DFT results

Within SG4, ordered Mg0.5Zn0.5Pt3 (Fm-3m, no. 225) is found to have a mean atomic volume of 15 Å³ per atom.

Within r²SCAN, Pb3PtS7Te (R3m) is found to have a mean atomic volume of 27 Å³ per atom.

Within LDA, CIN (R3m, no. 160) (at 4 GPa) is found to have a mean atomic volume of 19 Å³ per atom.

Within GFN1-xTB (tight binding), ordered In0.5Ga0.5P (P3m1, no. 156) (-1.5% uniaxial strain along [1-100]) is found to have a mean atomic volume of 24 Å³ per atom.

LiF2 (P-1) was studied in GGA-PBEsol, where its mean atomic volume equals 11 Å³ per atom.

TiAlMoNi (Cmm2) was studied in EAM (force field), where its mean atomic volume equals 15 Å³ per atom.

Within r²SCAN, La2Sr2O2Te3 (C2/m, no. 12) is found to have a mean atomic volume of 30 Å³ per atom.

Within PET-OMAD-S (machine-learned potential), BaNiS3 (barium nickel sulfide) (P63/mmc, no. 194) is found to have a mean atomic volume of 20 Å³ per atom.

RbNaCdF6 (rubidium sodium cadmium fluoride) (P312, no. 149) was studied in PET-MAD-S 1.6 (machine-learned potential), where its mean atomic volume equals 19 Å³ per atom.

Within MACE-MPA-0 (machine-learned potential), intermetallic Mg5Pd (P4/mmm, no. 123) is found to have a mean atomic volume of 21 Å³ per atom.

TaW2N3 (tantalum tungsten nitride) (P31m, no. 157) was studied in GGA-PBEsol, where its mean atomic volume equals 12 Å³ per atom.

RuCo2NiSi8 (ruthenium cobalt nickel silicide) (P4/mmm, no. 123) (+1% biaxial strain in the (001) plane) was studied in GFN1-xTB (tight binding) (remark: doubtful: it relaxed to a cell whose proportions differ from the given one's by over 8%), where its mean atomic volume equals 15 Å³ per atom.

Within PET-OMat-S (machine-learned potential), intermetallic MoCoRh5Al (Pmmm, no. 47) is found to have a mean atomic volume of 14 Å³ per atom.

Within OFR2, intermetallic ZrCoZn (Cmcm, no. 63) is found to have a mean atomic volume of 15 Å³ per atom.

Lu2Zr2S7 (lutetium zirconium sulfide) (Fd-3m, no. 227) was studied in HSE, where its mean atomic volume equals 23 Å³ per atom.

Within LDA, PbSn5S6 (C2/m) is found to have a mean atomic volume of 23 Å³ per atom.

CdKCl2Br (P4/mmm, no. 123) was studied in PET-MAD-S 1.6 (machine-learned potential), where its mean atomic volume equals 30 Å³ per atom.

Within HSE, intermetallic Hf2MoAu (P4/mmm, no. 123) is found to have a mean atomic volume of 19 Å³ per atom.

ordered ZrTa0.5Nb0.5Ge (Immm, no. 71) (+3% biaxial strain in the (001) plane) was studied in HISS, where its mean atomic volume equals 19 Å³ per atom.

rock-salt PbSe (Fm-3m, no. 225) was studied in GFN1-xTB (tight binding), where its mean atomic volume equals 26 Å³ per atom. In experiments on it, the volume is 28.45 Å³/atom (120 K, diffraction).

Within PET-OMat-S (machine-learned potential), CsLiZnTe2 (I-4m2) is found to have a mean atomic volume of 33 Å³ per atom.

Within rVV10, V2HfWS8 (vanadium hafnium tungsten sulfide) (Pmm2, no. 25) is found to have a mean atomic volume of 19 Å³ per atom.

Zr2NaAsTe2 (R-3m, no. 166) was studied in GGA-PBEsol, where its mean atomic volume equals 24 Å³ per atom.

Within PET-OMat-S (machine-learned potential), ordered Cd0.5Hg0.5Te (Pmn21, no. 31) (at 1 GPa) is found to have a mean atomic volume of 36 Å³ per atom.